First-principles data

When MnFe3Ni12 in P4/mmm (-1.6% biaxial strain in the (001) plane) is calculated with PBEsol, the near-Fermi-level density of states (DOS, window half-width ≈ 0.4 eV) is 0.845 states/eV per atom, the DOS spin polarization near EF is -37.44 %, the highest spin moment of any atom is 3.068 μB, the energy relative to the unstrained structure is 5.456 meV/atom and the average in-plane stress (tensile positive) is -5.191 GPa.

When FeSb2 in I4/mcm (+1% uniaxial strain along [001]) is calculated with optB86b-vdW, the computed E_gap is 0.00 eV. As measured, unstrained FeSb2 (Pnnm) has a band gap of 0.05 eV.

We ran PBE+D3(BJ) on 1T-tin diselenide (uniaxial ε_[1-100] = +2%, ε⊥ = 0) and found that its average nearest-neighbor distance is 2.736 Å, its minimum first-shell distance around Sn is 2.736 Å and its longest Sn bond length in the first coordination shell is 2.759 Å.

When wurtzite magnesium oxide in P63mc is calculated with PBE, the mean atomic volume is 12.5 Å³ per atom. Experimentally, MgO (Fm-3m) has a volume of 9.35 Å³/atom (300 K, diffraction).

When a sheet of SnGeBi4Se8 (in-plane εxx = εyy = +0.5%) is calculated with PBE (remark: doubtful), the work function φ is 5.69 eV.

When trigonal Sr3SnI8 in P3m1 is calculated with MACE-MPA-0 (machine-learned potential) (remark: doubtful: it includes the strain energy of another functional's geometry), the formation energy from the elements is -1.57 eV per atom.

When NaNbS2 in P63/mmc is calculated with PBE, the lowest zone-center optical phonon frequency (negative if imaginary) is 51.81 cm⁻¹.

We ran PBE on cubic lead zirconate in Pm-3m and found that its mean atomic volume is 14.7 Å³ per atom. Experiment gives PbZrO3 (Pbam) a volume of 14.25 Å³/atom (300 K, diffraction).

We ran PBE on tetragonal TaRu in P4/mmm (uniaxial ε_[100] = +3.6%, ε⊥ = 0) and found that its average nearest-neighbor distance is 2.788 Å, its minimum first-shell distance around Ru is 2.788 Å and its longest Ru bond length in the first coordination shell is 3.425 Å.

When rhombohedral HfTiCN in R3m (at the lattice parameters of HfZrCN) is calculated with r2SCAN, the near-Fermi-level density of states (DOS, window half-width ≈ 0.2 eV) is 0.342 states/eV per atom and the avg. Fermi velocity vF is 5.969 10⁵ m/s.

When EuLiO2 in R-3m is calculated with r2SCAN (remark: doubtful: it includes the strain energy of another functional's geometry), the formation energy from the elements is -2.66 eV per atom.

We ran EAM (force field) on Fe9CoPtPd in Pm (-0.8% uniaxial strain along [001]) and found that its energy relative to the unstrained structure is 0.487 meV/atom and its uniaxial normal stress (compression negative) is -1.658 GPa.

We ran HSE06@PBE on InGaO3 in R3c (+3% biaxial strain in the (0001) plane) and found that its computed E_gap is 2.82 eV. As measured, unstrained InGaO3 (β-Ga2O3 type, C2/m) has a band gap of 3.3 eV (approximate).

When tetragonal Ba3Sn2Te7 in I4/mmm is calculated with PBEsol, the near-Fermi-level density of states (DOS, window half-width ≈ 0.4 eV) is 0.354 states/eV per atom.

When orthorhombic RhCo3 in Cmmm is calculated with MACE-MPA-0 (machine-learned potential), the formation energy from the elements is 0.06 eV per atom.

We ran HSE06 on a sheet of SbGaSe2Te (remark: doubtful: this k-mesh is coarse for a metal) and found that its work function φ is 5.64 eV.